RbNiBr3 (P63/mmc): calculated and measured properties

Curie-Weiss temperature: lab: -156 K | calculated: r2SCAN+U+rVV10 -47 K
Lattice constant c: lab: 6.208 Å (diffraction) | calculated: DFT (PBE) 6.31 Å
Volume: lab: 28.40 Å³/atom (diffraction) | calculated: DFT (r2SCAN) 29.32 Å³/atom; DFT (PBE) 30.35 Å³/atom; r2SCAN+U+rVV10 28.41 Å³/atom; r2SCAN+rVV10 28.16 Å³/atom
Lattice constant a: lab: 7.268 Å (2H-BaNiO3 type) | calculated: DFT (PBE) 7.489 Å